First-principles data

formula	space group	system	observed	functional	remark	result
tetragonal CoPt3(100) slab	I4/mmm	7.6-Å-thick slab	-	PBEsol+DMFT	-	highest long-lived on-site d-electron moment in the paramagnetic (PM) phase 1.892 μ_B; max. instantaneous d moment 2.004 μ_B
monoclinic ordered In0.5Ga0.5Se0.75Te0.25	Pm	-	-	rev-vdW-DF2	-	theoretical band gap 0.18 eV
monoclinic Mg2Co2Ge	C2/m	As dopant on a Ge site (As_Ge), on 1 of 6 sublattice sites	-	MS-PBEl	doubtful: it includes the strain energy of another functional's geometry	substitution energy E_sub -0.03 eV
trigonal BaLa2Co(11-20) slab	P-3m1	6.1-Å-thick slab	-	DFT (PBEsol)	doubtful: this method may have relaxed the cell to another structure than the given one	work function 2.71 eV
orthorhombic Ti3NbAl6Pt6	Pmm2	-	-	DFT (PBEsol)	-	formation enthalpy -0.72 eV/atom
orthorhombic ordered Ba0.5Sr0.5Al2S4	C222	-	-	DD-r2SCANH	-	theoretical band gap 5.57 eV
huanzalaite (magnesium tungstate)	-	-	volume = 10.98 Å³/atom (diffraction)	r2SCAN meta-GGA	-	V/N 10.9 Å³ per atom
monoclinic ordered Cd0.6Hg0.4Se0.6S0.4	Cm	-	-	PET-MAD-S 1.6 (machine-learned potential)	-	formation enthalpy -0.56 eV/atom
orthorhombic Ta3MoSi2(110) slab	Fmm2	8.7-Å-thick slab	-	r2SCAN+SOC	-	electronic density of states near the Fermi level (within about 0.2 eV) 0.567 states/eV per atom
tetragonal Fe6CoGe	P4/mmm	-	-	DFT (PBEsol)	-	lattice parameter a 3.964 angstrom; lattice parameter c 5.677 angstrom
WAs	Cmcm	-	-	HSE06 hybrid DFT	-	electronic density of states near the Fermi level (within about 0.4 eV) 0.403 states/eV per atom
tetragonal SrMnP	P4/nmm	Fe dopant on a Mn site (Fe_Mn), on 1 of 8 sublattice sites	-	r2SCAN+rVV10	doubtful: the cells may be in different spin or electronic states, so their differences needn't come from the stated change	electronic density of states near the Fermi level (within about 0.4 eV) 0.493 states/eV per atom; spin polarisation in the vicinity of the Fermi level -48.59 %; net spin magnetization integrated over the cell 29.74 μ_B; maximum local spin moment 3.944 μ_B
Y3RuAu2	P4/mmm	neutral Ru-on-Au antisite, 24-atom cell	-	r2SCAN meta-GGA	-	electronic density of states near the Fermi level (within about 0.4 eV) 0.493 states/eV per atom
rhombohedral TlO3Cl	R3m	neutral Cl-site vacancy (V_Cl), relative to the pure elements, supercell of 35 atoms	-	r2SCAN meta-GGA	doubtful: the cell's symmetry or starting geometry may have kept it from a lower structure	formation enthalpy 4.63 eV
trigonal Hf2VC3(10-10) slab	P-3m1	10.9-Å-thick slab	-	r2SCAN meta-GGA	-	electronic density of states near the Fermi level (within about 0.2 eV) 0.472 states/eV per atom
Sr2AuCu	P21/m	La substituting for Sr (next to 3 Au and 4 Cu), 1 in 16	-	DFT (PBEsol)	-	electronic density of states near the Fermi level (within about 0.4 eV) 0.552 states/eV per atom